Simulation summary

r²SCANh run on W5B21 (P63/m) finished: atomic volume = 8.4 Å^3/atom
revTPSS run on titanium tetrachloride (P21/c) (remark: it relaxed far from the starting structure) finished: atomic volume = 52.3 Å^3/atom; vs measured: volume 29.62 Å³/atom (150 K, diffraction)
r²SCAN+D4 run on Sn2P2S6 (Pc) finished: atomic volume = 23.8 Å^3/atom; vs measured: volume 22.86 Å³/atom (diffraction)
r²SCAN+D3 run on Re3B (Cmcm) finished: atomic volume = 12.2 Å^3/atom; vs measured: volume 12.21 Å³/atom (diffraction)
rev-vdW-DF2 run on neighborite (sodium magnesium fluoride) finished: atomic volume = 11.4 Å^3/atom; vs measured: volume 11.15 Å³/atom (50 K, diffraction)
r²SCAN+rVV10 run on C14 ScMn2 (P63/mmc) finished: atomic volume = 16.5 Å^3/atom
r²SCAN+D4 run on Cs2In2(Te4O10)(TeO3)2 (P-1) finished: atomic volume = 18.0 Å^3/atom; vs measured: volume 17.95 Å³/atom (298 K, diffraction)
vdW-DF3-opt2 run on chalcopyrite cadmium tin arsenide finished: atomic volume = 28.6 Å^3/atom
r2SCAN run on α-cobalt orthosilicate finished: atomic volume = 10.4 Å^3/atom; vs measured: volume 10.56 Å³/atom (300 K, diffraction)
MS2 run on Au2HfAl (Fm-3m) finished: atomic volume = 17.4 Å^3/atom
HSE06 run on LaCuOTe (P4/nmm) finished: atomic volume = 20.5 Å^3/atom
PBEsol run on B1 rubidium fluoride finished: atomic volume = 22.1 Å^3/atom; vs measured: volume 22.43 Å³/atom (diffraction)
B3LYP run on LaCuOS (P4/nmm) finished: atomic volume = 17.9 Å^3/atom; vs measured: volume 17.00 Å³/atom (diffraction)
r2SCAN run on BiCdO2Cl (P21/m) finished: atomic volume = 19.0 Å^3/atom; vs measured: volume 18.65 Å³/atom (293 K, diffraction)
r²SCAN0 run on copper(I) thiocyanate (Pbca) finished: atomic volume = 16.6 Å^3/atom; vs measured: volume 16.53 Å³/atom (diffraction)
RPBE run on cesium metavanadate (Pbcm) (remark: it relaxed far from the starting structure) finished: atomic volume = 27.0 Å^3/atom; vs measured: volume 19.11 Å³/atom (diffraction)
PBE+D3 run on Pd2In3 (P-3m1) finished: atomic volume = 19.9 Å^3/atom
PBEsol run on CeNiC2 (Amm2) finished: atomic volume = 12.6 Å^3/atom
revPBE+D3 run on Ag2Nb(S2)(P2S6) (Pnma) finished: atomic volume = 19.8 Å^3/atom; vs measured: volume 20.92 Å³/atom (diffraction)
LAK run on γ-CuTi-type TiAg finished: atomic volume = 18.4 Å^3/atom; vs measured: TiAg (P4/mmm): volume 17.17 Å³/atom (diffraction)
LDA run on Pd3Si (Pnma) finished: atomic volume = 13.8 Å^3/atom
revTPSS run on rock-salt thorium monocarbide finished: atomic volume = 19.0 Å^3/atom
r2SCAN run on RuO2 (Pa-3) finished: atomic volume = 9.5 Å^3/atom; vs measured: RuO2 (P42/mnm): volume 10.45 Å³/atom (diffraction)
optB86b-vdW run on CaCu5-type LaNi5 (P6/mmm) finished: atomic volume = 14.0 Å^3/atom; vs measured: volume 14.42 Å³/atom (diffraction)
revPBE+D3 run on rock-salt sodium bromide (Fm-3m) finished: atomic volume = 25.6 Å^3/atom; vs measured: volume 26.65 Å³/atom (305 K, diffraction)
revPBE+D3 run on alpha-Fe2O3 (R-3c) finished: atomic volume = 10.0 Å^3/atom; vs measured: volume 10.06 Å³/atom (diffraction)
r²SCANh run on Fe3Al2Si4 (Cmcm) finished: atomic volume = 12.0 Å^3/atom; vs measured: volume 12.81 Å³/atom (293 K, diffraction)
vdW-DF3-opt2 run on scheelite-type CaMoO4 (I41/a) finished: atomic volume = 12.9 Å^3/atom; vs measured: volume 12.98 Å³/atom (diffraction)
PET-OMat (a learned potential that was trained on PBE), at its own relaxed structure and not DFT's run on D024 TiNi3 finished: atomic volume = 11.7 Å^3/atom; vs measured: volume 11.67 Å³/atom (diffraction)
r²SCAN+D4 run on Na2SrGeS4 (R3c) finished: atomic volume = 23.1 Å^3/atom; vs measured: volume 23.15 Å³/atom (296 K, diffraction)
RPBE run on DyCuGe (P63mc) finished: atomic volume = 19.7 Å^3/atom
r2SCAN run on LaTe3 (Cmcm) finished: atomic volume = 33.3 Å^3/atom